Computed values

r²SCAN predicts that the La3Ta2N6 (101) surface (space group I4/mmm, No. 139) (7.9 Å thick film) has a VBM depth below vacuum of 2.35 eV.
HSE predicts that N-site As (site 1 of 3) in Mg2TiSiN4 (space group Pmn21, No. 31) (1-in-16 replacement) has a calculated largest energy gap near the Fermi level of 2.316 eV and a calculated gap between the highest occupied and lowest unoccupied levels of 2.316 eV.
DD-r2SCANH gives P-site Cd in wurtzite-derived Mg2PN3 (12.5% Cd-doped) (remark: doubtful: the k-mesh, or the interpolation on it, may be too coarse) a calculated gap between the highest occupied and lowest unoccupied levels of 0.963 eV.
r²SCAN gives HfSb2 (hafnium diantimonide) (space group I4/mcm, No. 140) a cell volume per atom of 23.9 Å3/atom. Experimentally, HfSb2 (Pnnm) has a volume of 24.00 Å³/atom (diffraction).
HSE predicts that a neutral Mg vacancy defect in MgY3C (space group Pm-3m, No. 221) (simulation box of 40 atoms) has a DOS near E_F (about ±0.4 eV) of 0.648 states/eV per atom.
HSE gives Co substituting for Cu (site 2 of 2) in Cu2NiSnO4 (space group P2/m) (12.5% Co) a lattice parameter a of 5.370 Å, a cell length b of 3.169 Å, a cell length c of 6.064 Å, a ⟨d_NN⟩ (dopant site, 2-fold coordination) of 1.845 Å and a relative variation of the volume per atom of 0.259 %.
LDA (VWN) predicts that Nb4RuRhAl6 (space group P-3m1) (remark: doubtful: it includes the strain energy of another functional's geometry) has an enthalpy of mixing ΔH_mix from the P63/mmc end members Nb2RhAl3 and Nb2RuAl3 of -3.802 meV per atom.
r²SCAN gives B-site F in Ba2Pd6BAs (space group R-3m, No. 166) (1-in-4 replacement) a DOS near E_F (about ±0.4 eV) of 0.453 states/eV per atom.
MACE-MPA-0 (machine-learned potential) gives HfZr2Ti3Sn3 (space group Amm2, No. 38) a formation energy per atom of -0.40 eV/atom.
HSE predicts that P-site Si in Cd3PI3 (space group Pm, No. 6) (1-in-4 replacement) has a substitution energy of 2.34 eV.
vdW-DF-C09 gives In5AlP6 (space group R3, No. 146) a calculated band gap E_g of 1.06 eV.
rev-vdW-DF2 gives a sheet of InSiTe3 (space group P-31m) (3 layers) a VBM depth below vacuum of 5.27 eV.
HSE gives Cu2Al4AsPSe4 (space group C222, No. 21) a directionally averaged hole effective mass (harmonic mean) of 0.429 mₑ.
r²SCAN predicts that In-site Ge in Ba2InSbO6 (space group Fm-3m, No. 225) (1-in-4 replacement) has a substitution energy of 1.72 eV.
r²SCAN gives the PtAg3 (11-20) surface (space group R-3m, No. 166) (4.2 Å thick film) a DOS near E_F (about ±0.2 eV) of 0.653 states/eV per atom.
DFT-LDA predicts that NaLiPb2S3 (space group Cm, No. 8) has a directionally averaged hole effective mass (harmonic mean) of 1.191 mₑ.
GGA-PBEsol gives the K2CdSbH (010) surface (space group P21/m, No. 11) (9.6 Å thick film) an electron affinity (EA) of 2.03 eV.
MACE-MPA-0 (machine-learned potential) gives a neutral Zn-on-Hf antisite in MgZnHfO4 (space group Imma) (28-atom cell, from the pure elements) a formation enthalpy of 8.67 eV.
GGA-PBEsol predicts that a neutral Si vacancy (8-fold site) in C49 TiSi2 (space group Cmcm) (30-atom cell) has a DOS near E_F (about ±0.4 eV) of 0.331 states/eV per atom.
HSE gives a neutral Sn vacancy defect in Ca2La3Sn3 (space group P63/mcm, No. 193) (32-atom supercell, referenced to the pure elements) (remark: doubtful: it includes the strain energy of another functional's geometry) a formation enthalpy of 2.92 eV.
PET-OMAD-S (machine-learned potential) predicts that BaGaSnSb3 (space group P21/m, No. 11) (remark: doubtful: it relaxed to a cell whose proportions differ from the given one's by over 8%) has a formation energy per atom of -0.33 eV/atom.
GGA-PBEsol gives Cl substituting for C (site 1 of 4) in Hf5ZrC4N2 (space group P3m1) (1 in 16) a DOS near E_F (about ±0.4 eV) of 0.201 states/eV per atom.
LAK predicts that Ti3Pd2PtIn3 (space group P-62m, No. 189) has a net magnetization of 0.25 μB per atom.
HSE03+SOC predicts that the Cs2Li3I5 (010) surface (space group C2/m, No. 12) (9.3 Å thick film) has a calculated E_g (direct) of 4.324 eV.